First-principles data

Zr3PtS4Te4 (space group Pm, monoclinic), sulfur-site chlorine (Cl(S)) (site 1 of 4), 1 in 8; r2SCAN+D3(BJ); D(E) averaged from about 0.4 eV below to about 0.4 eV above EF: 0.217 states/eV per atom
Y2NP (space group R-3m), La substituting for Y, 1 in 14; DFT-PBEsol; unit-cell parameter a: 3.675 Å; unit cell dimension c: 18.59 Å; mean dopant-site bond length (CN = 6): 2.706 Å; volume change per atom: 1.706 %
WTeS (space group C2/m); rev-vdW-DF2; computed Eg (direct): 1.103 eV
PtHgIn (space group P4_2/mmc, tetragonal); DFT-PBEsol (remark: doubtful: the k-mesh, or the interpolation on it, may be too coarse); D(E) averaged from about 0.4 eV below to about 0.4 eV above EF: 0.417 states/eV per atom
ordered HfSnS1.5Se2.5 (space group Pm, monoclinic), neutral sulfur-site vacancy (V(S)) (site 3 of 3), 24-atom cell, from the pure elements; r2SCAN+D3(BJ) (remark: doubtful); energy of formation: 1.96 eV
Hf3ZrTi2N6 (space group C2/m, monoclinic), (100) face, 9.4 Å film; DFT-PBEsol; computed E_gap: 0.00 eV
cubic V3Si; DFT-PBEsol (remark: doubtful: the average over energy may be far from the value at the Fermi level itself, and can even change the other way); D(E) averaged from about 0.4 eV below to about 0.4 eV above EF: 1.142 states/eV per atom
Pb3C2Ge (space group P3m1); DFT-r2SCAN; unit-cell parameter a: 3.956 Å; unit cell dimension c: 10.12 Å
CaFeCoP2 (space group I-4m2, tetragonal), (100) face, 5.7 Å film; PBE+D2 (remark: doubtful: it includes the strain energy of another functional's geometry); surface energy σ: 1.99 J/m^2
PtTe2 (space group P-3m1, trigonal), neutral tellurium antisite on the platinum site (Te(Pt)), 27-atom cell, Te-rich; MACE-MPA-0 (machine-learned potential) (remark: doubtful: it includes the strain energy of another functional's geometry); energy of formation: 0.89 eV
RhCo (space group P-6m2), (11-20) surface, 5.2 Å film; DFT-PBEsol; total magnetic moment per atom: 1.43 Bohr magnetons per atom
zinc-blende BP (space group F-43m, cubic); DFT-PBEsol; unit-cell parameter a: 4.521 Å; ρ: 3.003 g/cm³; average nearest-neighbor distance: 1.958 Å; B–neighbour distance averaged over the 4 closest atoms: 1.958 Å; vs measured: a = 4.537 Å (zinc blende), density = 2.97 g/cm³ (cubic, theoretical density)
TiSiO4 (space group Imm2), (110) surface, 14.6 Å film; DFT-HSE06; computed E_gap: 1.96 eV
C40 TaSi2 (space group P6422), (0001) surface, 8.7 Å film; PW91; computed E_gap: 0.00 eV; vs measured: bulk TaSi2 (P6422): band gap = 0 eV (a metal, no gap)
Fe3PtPdNi (space group Amm2, orthorhombic), (010) face, 7.4 Å film; DFT-PBEsol; computed E_gap: 0.00 eV
FePd (space group P6_3/mmc, hexagonal), (10-10) face, 4.6 Å film; r2SCAN+rVV10 (remark: doubtful: it includes the strain energy of another functional's geometry); surface energy σ: 1.88 J/m^2
Fe3Ni2 (space group C2/m, monoclinic), (110) face, 3.7 Å film; EAM (force field); surface energy σ: 1.81 J/m^2
Al4N3F3 (space group C2, monoclinic); PBE0@PBE; computed E_gap: 5.15 eV
GaAl2As3, film, in (010) orientation,, about 12 Å thick ({110} on the underlying cubic axes), with P for the outermost As; DFT-PBE; ionization energy: 5.25 eV
CoPd2Ni (space group Pmm2, orthorhombic); DFT-PBEsol; D(E) averaged from about 0.2 eV below to about 0.2 eV above EF: 1.051 states/eV per atom; Fermi-surface average of vF: 2.966 10⁵ m/s; spin polarization near the Fermi level: -72.44 %; highest spin magnetic moment among all atomic sites: 1.973 Bohr magnetons
KNbO3 (space group Pm, monoclinic), niobium-site rhenium (Re(Nb)), under +2.25% of biaxial strain in the (001) plane, 1 in 6; mBJ; computed largest energy gap near the Fermi level: 2.085 eV; computed energy of the lowest unoccupied state relative to the highest occupied state: 0.000 eV
rock-salt AlN, (110) face, 8.6 Å film; DFT-PBEsol; electron affinity χ: 3.55 eV; vs measured: AlN (P63mc): electron affinity = 1.9 eV
PdSe (space group P6_3/mmc, hexagonal), (11-20) face, 7.6 Å film; r2SCAN+rVV10 (remark: doubtful: it includes the strain energy of another functional's geometry); surface energy σ: 0.76 J/m^2
Fe2Sc3InS8 (space group R-3m); MACE-MPA-0 (machine-learned potential); E_f: -1.14 eV atom⁻¹
BaPbZr2O6 (space group Amm2, orthorhombic), neutral oxygen-site vacancy (V(O)) (site 4 of 4), 30-atom cell; HSE06@PBE (remark: doubtful); computed largest energy gap near the Fermi level: 2.586 eV
SrPbTi2O6 (space group Pmm2, orthorhombic); DFT-PBE; unit-cell parameter a: 3.821 Å; length of lattice vector b: 7.679 Å; unit cell dimension c: 4.721 Å
TlBiTe2 (space group R-3m, rhombohedral), (11-20) face, 6.7 Å film; DFT-PBE; work function Φ: 4.27 eV
AlBN2 (space group Pmc2_1, orthorhombic), (010) face, 5.0 Å film; DFT-PBE; surface energy σ: 1.54 J/m^2
HfSnO4 (space group Cmmm, orthorhombic); HSE06@PBE; computed E_gap: 4.16 eV
MoW2S6 (space group Cm), sheet, 2 layers; SevenNet-0+D3(BJ) (machine-learned potential); energy of cleavage: 0.54 J/m^2
In4Ga3AlN8 (space group P3m1), neutral In interstitial, 48-atom cell, from the pure elements; MACE-MPA-0 (machine-learned potential) (remark: doubtful: the cell, or its vacuum, may be too small for this result); energy of formation: 4.71 eV
Si2N2O (space group Cmc2_1, orthorhombic), (010) face, 5.5 Å film; DFT-HSE06; electron affinity χ: 3.27 eV